Experimentally, unstrained Mg (P63/mmc) has a volume of 23.24 Å³/atom (diffraction).
Q: What does GGA-PBEsol give for hcp magnesium (space group P6$_3$/mmc) (-2.4% uniaxial strain along [11-20])?
A: The cell volume per atom is 22.3 Å3/atom.

Task: estimate the HSE result for trigonal PtPd$_2$ (space group P$\bar{3}$m1) (+3% biaxial strain in the (0001) plane).
Answer: cell volume per atom 15.3 Å3/atom

Q: What does r2SCAN+SOC give for MoPd3 (space group P63/mmc)?
A: The cell volume per atom is 14.9 Å3/atom.

Task: estimate the r²SCAN result for tetragonal Hg$_4$S$_2$SeTe (space group I$\bar{4}$2m).
Answer: cell volume per atom 29.1 Å3/atom

In experiments on Gd2O3 (Ia-3), the volume is 15.70 Å³/atom (diffraction).
Q: What does r²SCAN give for rhombohedral Gd$_2$O$_3$ (gadolinium oxide) (space group R$\bar{3}$c)?
A: The cell volume per atom is 15.3 Å3/atom.

Experimentally, BaAu2P4 (Fddd) has a volume of 22.54 Å³/atom (293 K, diffraction).
Q: What does rMS-RPBEl give for tetragonal BaAu$_2$P$_4$ (space group I4/mmm)?
A: The cell volume per atom is 21.7 Å3/atom.

Task: estimate the HSE result for hexagonal ScPt$_2$Al$_3$ (space group P6/mmm).
Answer: cell volume per atom 16.6 Å3/atom

Task: estimate the r²SCAN result for tetragonal AgGaCl$_4$ (silver tetrachlorogallate) (space group I$\bar{4}$).
Answer: cell volume per atom 28.5 Å3/atom

Q: What does vdW-DF-cx give for LiBa2AgAs2 (space group P-6m2)?
A: The cell volume per atom is 27.1 Å3/atom.

Q: What does SevenNet-l3i5 (machine-learned potential) give for ZnNbF6 (space group P312) (at 10 GPa)?
A: The cell volume per atom is 11.9 Å3/atom.

Q: What does r2SCAN+D4 give for orthorhombic Cd$_2$ZnSe$_2$Te (space group Imm2)?
A: The cell volume per atom is 28.4 Å3/atom.

Q: What does HSE give for tetragonal CaInN (space group P4/nmm)?
A: The cell volume per atom is 18.3 Å3/atom.

Q: What does r²SCAN give for tetragonal Cs$_2$SeI$_4$ (space group I4/mmm) (+1.5% biaxial strain in the (001) plane)?
A: The cell volume per atom is 53.8 Å3/atom.

Q: What does r²SCAN give for triclinic Cu$_2$Hg$_2$Sc$_2$TeS$_5$ (space group P1)?
A: The cell volume per atom is 23.9 Å3/atom.

Task: estimate the rSCAN result for cubic CuPtSb (space group F$\bar{4}$3m).
Answer: cell volume per atom 18.9 Å3/atom

Task: estimate the r2SCAN+D3(BJ) result for monoclinic SnPtS$_2$TeSe (space group C2/m).
Answer: cell volume per atom 24.1 Å3/atom